At the PET-OMat-S+D3(BJ) (machine-learned potential) level, rhombohedral Se (No. 148) (pressure: 1.5 GPa) shows a volume of 24 Å³ per atom. As measured, Se (R-3) at ambient pressure has a volume of 27.51 Å³/atom (diffraction).
At the HSE06 level, CaCuAs (P-6m2) shows a volume of 20 Å³ per atom.
At the LDA level, InPt7 (No. 225) shows a volume of 15 Å³ per atom.
According to PBEsol, LaNbVSi2C (P4/mmm) (at 5 GPa) has a volume of 16 Å³ per atom.
According to PBEsol, CuFeMn8Ti10 (No. 139) has a volume of 13 Å³ per atom.
According to PBEsol, CdSnAsSb (Cc) (+1% uniaxial strain along [001]) has a volume of 31 Å³ per atom.
According to SevenNet-0 (machine-learned potential), F6PbRh (No. 166) has a volume of 14 Å³ per atom.
According to r2SCAN, Cs3Se4Ta (No. 121) has a volume of 51 Å³ per atom.
According to PET-OMat-S (machine-learned potential), LuNiPb (No. 186) (pressure: 8 GPa) has a volume of 19 Å³ per atom.
At the PET-OMat-S (machine-learned potential) level, Fe10Ga5Si (No. 71) (remark: doubtful: it relaxed to a cell whose proportions differ from the given one's by over 8%) shows a volume of 12 Å³ per atom.
According to PBEsol, MnPt7 (No. 139) has a volume of 15 Å³ per atom.
At the HSE06 level, Sr2YBiO2Te3 (Cm) (+2.4% biaxial strain in the (001) plane) shows a volume of 29 Å³ per atom.
At the LDA level, AgAl2CuTe4 (No. 1) shows a volume of 28 Å³ per atom.
At the r2SCAN level, Al6Ba4O12Te (No. 217) shows a volume of 19 Å³ per atom.
At the PBEsol level, Pb4S2Se3Sn (No. 166) shows a volume of 27 Å³ per atom.
At the r2SCAN level, AlCoF6 (R-3) shows a volume of 11 Å³ per atom.
According to SevenNet-l3i5 (machine-learned potential), Pt2Si2Zr (No. 139) has a volume of 16 Å³ per atom.
According to HSE06, Mg3CdZn2S6 (Cm) has a volume of 22 Å³ per atom.
At the rVV10 level, SiW (No. 129) shows a volume of 15 Å³ per atom.
According to r2SCAN, Mo3Pt5 (No. 55) has a volume of 15 Å³ per atom.
At the N12 level, BiPbRb (No. 186) (biaxial ε_∥ = +2%, (11-20) plane) shows a volume of 45 Å³ per atom.
According to PBEsol, AlIn2P3 (No. 12) has a volume of 19 Å³ per atom.
At the HSE06 level, ordered Mg0.5Cd0.25Hg0.25Te (No. 82) (biaxial ε_∥ = +1.5%, (001) plane) shows a volume of 35 Å³ per atom.
At the r2SCAN level, Ge4HfNi4Zr2 (No. 71) (-0.5% uniaxial deformation along [100]) shows a volume of 15 Å³ per atom.